Simulation summary

Within PET-OMAD-S (machine-learned potential), Co2ZrSi2 [I4/mmm] is found to have a volume of 13 Å³/atom.

Within rVV10, MnAlO2Cl2 [Pmm2] is found to have a volume of 16 Å³/atom.

In2GaB3N3P3 [P31m] was studied in DFT-PBE, where its volume equals 13 Å³/atom.

Within DFT-PBE, Ga3AlN4 [Pm] is found to have a volume of 11 Å³/atom.

Within DFT-PBE, HfZr2W3N6 [P3] is found to have a volume of 12 Å³/atom.

Within DFT-PBE, Sc4AlInN6 [Cmmm] is found to have a volume of 11 Å³/atom.

Experimentally, ZrAl3 (I4/mmm) has a volume of 17.28 Å³/atom (diffraction). Within DFT-PBE, D023 ZrAl3 [I4/mmm] is found to have a volume of 17 Å³/atom.

Sr2ZrTiO6 [Fm-3m] was studied in MACE-MPA-0 (machine-learned potential), where its volume equals 13 Å³/atom.

Within DFT-PBEsol, Hf2VNbN4 [Pmm2] is found to have a volume of 10 Å³/atom.

K8SnSi3O12 [Pm] was studied in DFT (LDA), where its volume equals 14 Å³/atom.

Experiment gives In2O3 (R-3c) a volume of 12.61 Å³/atom (diffraction). In2O3 [P21/m] was studied in SevenNet-0 (machine-learned potential), where its volume equals 13 Å³/atom.

Li2NaAgS2 [P-4m2] was studied in SevenNet-0 (machine-learned potential), where its volume equals 19 Å³/atom.

Within DFT (r2SCAN), Sr2SeS [P4/mmm] is found to have a volume of 29 Å³/atom.

Within PET-OMat-S (machine-learned potential), In2BPSb2 [P3m1] is found to have a volume of 27 Å³/atom.

Experimentally, TiB (Pnma) has a volume of 10.67 Å³/atom (diffraction). TiB [Pnma] was studied in PET-OMat-S (machine-learned potential), where its volume equals 11 Å³/atom.

When AlTaO4 (C2/m) is measured, the volume is 11.73 Å³/atom (diffraction). AlTaO4 [Cmmm] was studied in DFT-PBE, where its volume equals 11 Å³/atom.

Within DFT-PBEsol, K4SnSiO6 [P21/m] is found to have a volume of 16 Å³/atom.

Within SevenNet-l3i5 (machine-learned potential), Ta2NbCo3Ge2Si [Amm2] is found to have a volume of 14 Å³/atom.

Within DFT (LDA), CaSn3Te4 [Pm-3m] is found to have a volume of 31 Å³/atom.

Experimentally, CsAlO2 (Fd-3m) has a volume of 16.60 Å³/atom (diffraction). CsAlO2 [Fd-3m] was studied in DFT (LDA), where its volume equals 16 Å³/atom.

Within SevenNet-0 (machine-learned potential), Ti3Pb [P63/mmc] is found to have a volume of 19 Å³/atom.

Within DFT-PBE, Pd2TeSe3 [P21] is found to have a volume of 26 Å³/atom.

Within PBEsol+D3(BJ), Li6Cl4IBr [Cmmm] is found to have a volume of 18 Å³/atom.

PtSeTe [P3m1] was studied in DFT-PBE, where its volume equals 23 Å³/atom.

Within SevenNet-l3i5 (machine-learned potential), double perovskite Ba2YTaO6 [Fm-3m] is found to have a volume of 16 Å³/atom.

TiNiGeSi [Pmn21] was studied in MACE-MPA-0 (machine-learned potential), where its volume equals 14 Å³/atom.

Li8SiGeO8 [Amm2] was studied in LAK, where its volume equals 9 Å³/atom.

Experiment gives CsO3Cl (R3m) a volume of 19.67 Å³/atom (298 K, diffraction). CsO3Cl [R3m] was studied in SevenNet-0 (machine-learned potential), where its volume equals 21 Å³/atom.

CaSn3Se4 [Pm-3m] was studied in DFT-PBEsol, where its volume equals 26 Å³/atom.

Within DFT-PBEsol, MoV4Si3 [I4/mcm] is found to have a volume of 13 Å³/atom.

Within PBE+D3(BJ), InGa3Se4 [P1] is found to have a volume of 24 Å³/atom.

ZnCd3O4 [P-43m] was studied in DFT (LDA), where its volume equals 15 Å³/atom.